Within r2SCAN+rVV10, NbInI3 in P-1, no. 2 is found to have a largest atom-resolved magnetic moment of 1.14 μ_B, a magnetization of 0.00 T and an energy gain of the FM state over the most stable alternative spin configuration of -57 meV per magnetic atom.
Al5C3N in P63/mmc, no. 194 was studied in r2SCAN meta-GGA, where its cell volume per atom equals 11 A^3/atom. In experiments on Al5C3N (P63mc), the volume is 11.22 Å³/atom (diffraction).